Computed values

InS, sheet / DFT (LDA) / ionization energy: 6.59 eV
AlCHfNb (P3̄m1), ordered P3̄m1 structure with 17% unlike-atom pairs / TPSS / density of states within about 0.4 eV of the Fermi level: 0.350 states/eV per atom
GeSi (Imm2) / rSCAN / energy of formation: 0.01 eV/atom
GaIn₂N₄Y (Pm), at p = 1.5 GPa / optB88-vdW / hole mass (harmonic mean over directions): 2.041 m_e
monoclinic WO3 (P21/c), -1.6% uniaxial strain along [001] / HSE06@PBE (remark: doubtful: the cells may differ in a second way, such as a distortion that only some of them made, so their differences needn't come from the stated change) / computed band gap: 2.99 eV; vs measured: unstrained WO3 (P21/c): band gap = 2.6 eV
fluorite-type NiSi₂, at p = 3 GPa / revPBE / density of states within about 0.2 eV of the Fermi level: 0.292 states/eV per atom / mean Fermi velocity: 6.657 10⁵ m/s
Al₄As₃P (Pc) / DFT (LDA) / computed smallest direct gap: 1.325 eV
Ga₂InO₆Sc (P3m1), at p = 4 GPa / DFT-PBE / volume: 11.8 Å³/atom
S₃Ti (P2₁/m), under biaxial strain of +1.5% in the (001) plane, other dimensions fixed / PBE+D3(BJ) / mean distance to the nearest neighbour: 2.251 Å / shortest distance from Ti to its first shell of neighbours: 2.459 Å / longest distance from Ti to its first shell of neighbours: 2.641 Å
Si₇Sn (P4̄3m), (001)-plane biaxial strain: +0.5% / DFT-PBE / computed band gap: 0.18 eV
ScInN2 (Cmmm) / DFT-PBEsol (remark: doubtful) / hole mass (harmonic mean over directions): 0.542 m_e
AgLi₂O₄V (P6̄m2), fixed Li₂AgNbO₄ cell / DFT-r2SCAN / density of states within about 0.2 eV of the Fermi level: 0.208 states/eV per atom
Re3Mn3Pt2 (Amm2) / DFT-PBEsol / computed band gap: 0.00 eV
GeSb₂Te₄ (I4̄m2) / rev-vdW-DF2 / energy relative to the R-3m structure: 3.02 meV/atom
Co₈PdRu (P2/m), (010)-plane biaxial strain: -1% / rev-vdW-DF2 / net moment: 1.27 μB/atom
TiZrO4 (R-3m) / DFT-PBEsol / volume: 9.9 Å³/atom
AsLaS₃ (P2₁/m) / PET-MAD-S 1.6 (machine-learned potential) (remark: without LO-TO splitting) / top optical phonon: 390 cm-1
Co₇Ge₆Ti₄ (Im3̄m), +2% uniaxial deformation along [111], cell otherwise fixed / DFT-PBEsol (remark: doubtful) / density of states within about 0.4 eV of the Fermi level: 0.639 states/eV per atom
double perovskite CoO₆Sr₂Te / DFT-r2SCAN / largest spin moment on one atom: 2.670 μB; vs measured: ordered moment = 2.15 μB (for Co, 2.9 K, neutron powder diffraction)
MgO₆Sn₅ (P4mm) / DFT (LDA) / volume: 16.8 Å³/atom
Au3Zn (R-3m) / DFT-PBEsol / bulk modulus: 160 GPa
NiCuAl2 (P4/mmm), -2% biaxial strain in the (001) plane / DFT-PBEsol / density of states within about 0.2 eV of the Fermi level: 0.222 states/eV per atom / mean Fermi velocity: 8.907 10⁵ m/s
BiGeMgP (R3m) / PBE+D3(BJ) / mean Fermi velocity: 7.603 10⁵ m/s
NbW₂ (Fmmm) / DFT-PBE / computed band gap: 0.00 eV
CdSn5S6 (Cmm2) / rev-vdW-DF2 / density: 4.986 g/cm³ / mean distance to the nearest neighbour: 2.663 Å / lattice constant a: 7.083 Å / lattice constant b: 21.26 Å / lattice constant c: 3.973 Å / mean distance from the S site to its 4 nearest neighbours: 2.763 Å
LaNiSi (I4₁md), (001)-plane biaxial strain: -4.5% / DFT-PBEsol / density of states within about 0.2 eV of the Fermi level: 0.807 states/eV per atom / energy relative to the unstrained cell: 36.98 meV/atom / mean in-plane stress, positive in tension: -5.938 GPa
AsBC₂ (Pmm2) / DFT-PBEsol / volume: 9.2 Å³/atom
As₄S₄SeTe (Imm2), +3% strain applied along the [100] axis / DFT (LDA) (remark: doubtful: it relaxed to a cell whose proportions differ from the given one's by over 8%) / volume: 24.1 Å³/atom
MoPtSi₄Ti₂ (Pm), (001)-plane biaxial strain: +3% / DFT-PBEsol (remark: doubtful: the average over energy may be far from the value at the Fermi level itself, and can even change the other way) / density of states within about 0.2 eV of the Fermi level: 0.713 states/eV per atom
Hf₃NbO₈ (I4̄2m), -1.5% strain applied along the [001] axis / DFT-PBE / energy relative to the unstrained cell: 2.358 meV/atom / uniaxial stress, positive in tension: -4.144 GPa
GaInSb₂ (P3m1), (101̄0)-plane biaxial strain: -1% / DFT-PBEsol (remark: without LO-TO splitting) / top optical phonon: 210 cm-1
Co₃Rh (Cmmm) / revPBE (remark: doubtful: it includes the strain energy of another functional's geometry) / energy of formation: 0.05 eV/atom